When Ba2La2MnO6 in I4/mmm is calculated with r2SCAN, the magnetic moment is 0.40 μB/atom. We ran PBEsol on Hf6ZrC4N3 in R3m and found that its atomic volume is 11.9 Å3/atom. When trigonal MgCd<sub>2</sub>O<sub>3</sub> in P-3m1 ((0001) plane strained biaxially by +1%) is calculated with MACE-MPA-0 (machine-learned potential), the strain energy per atom is 1.646 meV per atom and the mean biaxial stress (tension positive) is 2.145 GPa. When tetragonal In<sub>3</sub>P<sub>2</sub>Sb in I-4m2 (4.5 GPa) is calculated with rSCAN, the atomic volume is 26.7 Å3/atom. When fluorite-type NiSi<sub>2</sub> is calculated with PBEsol, the DOS near E<sub>F</sub> (about ±0.2 eV) is 0.295 states/eV per atom and the average v<sub>F</sub> is 6.635 10⁵ m/s. We ran PBEsol on an atomically thin sheet of ordered InSbS<sub>1.5</sub>TeSe<sub>0.5</sub> and found that its electron band mass is 0.55 m₀. When monoclinic ordered In<sub>0.5</sub>Ga<sub>0.5</sub>S<sub>0.5</sub>Se<sub>0.5</sub> in Pm (-0.75% [100] uniaxial strain) is calculated with PBE0@PBE, the calculated band gap E<sub>g</sub> is 2.15 eV. We ran r2SCAN on rhombohedral LaIr<sub>3</sub> in R-3m (12 GPa) and found that its dilatation ΔV/V is -5.116 %. We ran bond-order (force field) on CdZnTe2 in P3m1 (-0.5% biaxial strain in the (0001) plane) (remark: without LO-TO splitting) and found that its ω<sub>max</sub>(Γ) is 227 1/cm. When monoclinic ordered Sn<sub>0.5</sub>Si<sub>0.5</sub>O<sub>2</sub> in C2 is calculated with LDA, the calculated lowest direct band-gap energy E<sub>dir</sub> is 2.796 eV. We ran LDA on M-YTaO4 in C2/c (remark: doubtful: it includes the strain energy of another functional's geometry) and found that its relative energy E<sub>rel</sub> (reference: P-4m2 structure) is -186.6 meV per atom. When orthorhombic In<sub>2</sub>AlN<sub>3</sub> in Cmc2<sub>1</sub> is calculated with PBEsol+D3, the electron band mass is 0.12 m₀. We ran r2SCAN on TaW3Se6Te2 in Pm (remark: doubtful) and found that its DOS near E<sub>F</sub> (about ±0.4 eV) is 0.256 states/eV per atom. We ran rev-vdW-DF2 on trigonal CoNiSbI in P3m1 and found that its heat of formation is 0.06 eV/atom. We ran PBE on rhombohedral Hf<sub>4</sub>ZrCN<sub>4</sub> in R3m ((0001) plane strained biaxially by +2%) and found that its atomic volume is 12.2 Å3/atom. We ran WC on trigonal LuGaO<sub>3</sub> in P3m1 ((0001) plane strained biaxially by -3.6%) and found that its calculated lowest direct band-gap energy E<sub>dir</sub> is 0.972 eV. We ran PBEsol on L12 Pt<sub>3</sub>Mn and found that its lowest ω<sub>opt</sub>(Γ) (< 0 if imaginary) is 124.2 1/cm. When R8 Ge is calculated with LDA, the atomic volume is 19.8 Å3/atom. Experiment gives Ge (Fd-3m) a volume of 22.63 Å³/atom (diffraction). When rhombohedral La<sub>2</sub>MnFeO<sub>6</sub> in R-3 is calculated with PBE, the unit-cell edge length a is 5.570 Å, the c-axis lattice parameter is 13.31 Å, the theoretical density is 6.750 g cm⁻³ and the average nearest-neighbor distance is 2.047 Å. When cubic Lu<sub>2</sub>CdS<sub>4</sub> in Fd-3m is calculated with PET-OMat-S+D3(BJ) (machine-learned potential), the B<sub>0</sub> is 72 GPa. We ran PBE on hexagonal Ta<sub>2</sub>CN in P-6m2 (+1.2% [0001] uniaxial strain) and found that its unit-cell edge length a is 2.998 Å, its c-axis lattice parameter is 5.832 Å, its theoretical density is 14.19 g cm⁻³, its average nearest-neighbor distance is 2.257 Å, its shortest C–neighbor distance in the first coordination shell is 2.250 Å and its first-shell C bond distance (max.) is 2.250 Å. We ran SevenNet-l3i5 (machine-learned potential) on triclinic ordered Mg<sub>0.25</sub>Cd<sub>0.25</sub>Zn<sub>0.5</sub>O in P1 (ordered, space group P1, 60% unlike pairs) and found that its heat of formation is -1.61 eV/atom. We ran MEAM (force field) on bcc Fe and found that its VRH shear modulus G is 86.20 GPa, its E<sub>VRH</sub> is 221.9 GPa, its elastic tensor component C<sub>11</sub> is 242.3 GPa, its elastic tensor component C<sub>12</sub> is 139.0 GPa, its elastic tensor component C<sub>44</sub> is 121.5 GPa and its ν<sub>H</sub> is 0.287. Experiment gives it a shear modulus of 80 GPa (α, 298 K), a Young's modulus of 211.4 GPa (293 K, soft iron), a C11 of 237 GPa (α, single crystal), a C12 of 141 GPa (α, single crystal), a C44 of 116 GPa (α, 298 K) and a Poisson's ratio of 0.293 (bcc). We ran revPBE on wurtzite CdTe in P63mc (+1% biaxial strain in the (0001) plane) and found that its hole effective mass (harmonic mean over directions) is 0.158 m₀, its strain energy per atom is 1.418 meV per atom and its mean biaxial stress (tension positive) is 0.608 GPa. Experimentally, unstrained CdTe (F-43m) has a hole mass of 0.72 mₑ (of the heavy hole).